r²SCAN predicts that Hf5Al2N3 in R-3m (-1% uniaxial strain along [11-20]) has a mean density of states in a window of roughly ±0.2 eV centred on EF of 0.317 states/eV per atom, an elastic strain energy of 1.520 meV/atom and a uniaxial stress (+ tensile, − compressive) of -3.240 GPa.
DFT-LDA predicts that ScYZn6 in P4/mmm has a mean density of states in a window of roughly ±0.2 eV centred on EF of 0.777 states/eV per atom.
BEEF-vdW gives Ga3Rh4Zr in R-3m a mean density of states in a window of roughly ±0.2 eV centred on EF of 0.567 states/eV per atom.
PBEsol+SOC gives Cu2Si2U in I4/mmm a mean density of states in a window of roughly ±0.2 eV centred on EF of 1.404 states/eV per atom, a maximum site-projected spin moment of 1.712 μB and a largest absolute orbital contribution to an atom's magnetic moment of 2.115 μB. As measured, it has an ordered moment of 2 μB (for U, neutron powder diffraction).
r²SCAN predicts that Sb4Sc5Te in I4/m has a mean density of states in a window of roughly ±0.2 eV centred on EF of 0.265 states/eV per atom, a Hill shear modulus of 43.08 GPa, a VRH-averaged elastic modulus E of 107.2 GPa, an elastic modulus C11 of 147.9 GPa, an elastic modulus C12 of 38.07 GPa and an elastic modulus C13 of 23.65 GPa.
LAK predicts that PdSi4Ti2Zr in Pm (+0.8% equibiaxial strain in (010)) has a mean density of states in a window of roughly ±0.2 eV centred on EF of 0.406 states/eV per atom.
rev-vdW-DF2 predicts that Pt2SSe5Zr in P3m1 has a mean density of states in a window of roughly ±0.2 eV centred on EF of 0.157 states/eV per atom.
MS2 gives CoFeSb2Ti2 in R3m a mean density of states in a window of roughly ±0.2 eV centred on EF of 0.422 states/eV per atom, a spin polarisation near the Fermi level of -96.43 % and a maximum site-projected spin moment of 1.438 μB.
GGA-PBEsol predicts that Ag2Bi3In in Amm2 (+1.5% equibiaxial strain in (001)) has a mean density of states in a window of roughly ±0.2 eV centred on EF of 0.425 states/eV per atom, an elastic strain energy of 2.236 meV/atom and a ⟨σ∥⟩ (tension positive) of 0.927 GPa.
r²SCAN predicts that TaMnNi5Rh in Pmmm (-1.6% uniaxial strain along [010]) has a mean density of states in a window of roughly ±0.2 eV centred on EF of 0.648 states/eV per atom, a spin polarisation near the Fermi level of -37.99 %, a maximum site-projected spin moment of 3.802 μB, an elastic strain energy of 2.891 meV/atom and a uniaxial stress (+ tensile, − compressive) of -4.942 GPa.
r²SCAN+SOC predicts that Co2GaIr2Ti2Zn in P-4m2 has a mean density of states in a window of roughly ±0.2 eV centred on EF of 0.338 states/eV per atom, a maximum site-projected spin moment of 1.121 μB and a largest absolute orbital contribution to an atom's magnetic moment of 0.016 μB.
r²SCAN+rVV10 gives BaNiP4Pd in I-4m2 (-0.5% axial strain in the [100] direction) a mean density of states in a window of roughly ±0.2 eV centred on EF of 0.348 states/eV per atom, an elastic strain energy of -0.098 meV/atom and a uniaxial stress (+ tensile, − compressive) of 0.125 GPa.